{"compound": "beta-Si3N4", "system": "at 10 GPa", "expt.": "Si3N4 (P63/m) at ambient pressure: volume 10.40 Å³/atom (295 K, diffraction)", "method": "MACE-MPA-0 (machine-learned potential)", "atomic volume [Å³/atom]": 10.2}
{"compound": "La2AlLuO6", "space_group": "Pm", "method": "GGA-PBE", "atomic volume [Å³/atom]": 16.8}